DFT results

formula, symmetry, system, method, result, measured
V₂CrO₆, Pc, -, r²SCAN+U, largest atomic magnetic moment 2.33 Bohr magnetons; magnetisation μ0M 0.52 T; energetic preference for ferromagnetism over the lowest-lying alternative ordering 1 meV per magnetic atom, -
LiNi3AlO5, C2/m, -, r²SCAN+U, largest atomic magnetic moment 1.69 Bohr magnetons; magnetisation μ0M 0.00 T; energetic preference for ferromagnetism over the lowest-lying alternative ordering -63 meV per magnetic atom, -
Ni₂ThSi, Cmcm, -, r2SCAN, V/N 16.6 Å3/atom, -
BiGa₄InSb₄, I4̄, -, r²SCAN+rVV10, heat of formation -0.16 eV per atom, -
TiMoN2, P63/mmc, no spin, r2SCAN, V/N 9.8 Å3/atom, -
AgHgSCl, Pbam, -, r²SCAN+D3, calculated density 6.47 g/cm^3; energy relative to the most stable decomposition products -21 meV per atom, -
Fe₂SrO₆, P3̄1m, -, r2SCAN, heat of formation -1.78 eV per atom, -
MnNa₂CsS₄, I4̄2m, -, PBE, calculated density 2.64 g/cm^3; energy relative to the most stable decomposition products 40 meV per atom; cohesive energy 3.24 eV per atom, -
GaHfCu₂, Fm3̄m, -, r2SCAN, heat of formation -0.28 eV per atom, -
Rb4ZnFe2GeS8, P2, -, r2SCAN, theoretical Eg^dir 1.74 eV, -
CoFeLiGe, F4̄3m, NM calculation, r2SCAN, theoretical band-gap energy 0.00 eV, -
Sr₃PBr₃, Pm3̄m, -, a fit to the RPA's screening (on r²SCAN's bands), screening parameter 1.16 Å⁻¹, -
MoTe2, P-6m2, -, HSE06, theoretical Eg^dir 1.48 eV, MoTe2 (P63/mmc): smallest direct gap = 1.06 eV (spectroscopic ellipsometry)
Sn₂Ni₂La, P2₁/m, -, r2SCAN, calculated density 8.08 g/cm^3; energy relative to the most stable decomposition products -17 meV per atom; cohesive energy 4.53 eV per atom; total density of states (TDOS) at EF 0.61 per eV per atom, -
MnCaC, P4₂/mmc, -, r2SCAN, largest atomic magnetic moment 2.96 Bohr magnetons; magnetisation μ0M 0.00 T; modulus of the electron spin polarization P(EF) 0.0 %; energetic preference for ferromagnetism over the lowest-lying alternative ordering -118 meV per magnetic atom, -
BiB₂AsO₆, P2₁, -, HSE06, ε(0) 3.4, -